* La2MnSiO6 (space group P-1): SevenNet-l3i5 (machine-learned potential) (remark: not the ground state) average volume per atom 12.0 A^3/atom
* Pt (space group Fm-3m), -1% biaxial strain in the (001) plane: DFT (PBE) average volume per atom 15.5 A^3/atom [observed: unstrained Pt (Fm-3m): volume = 15.08 Å³/atom (diffraction)]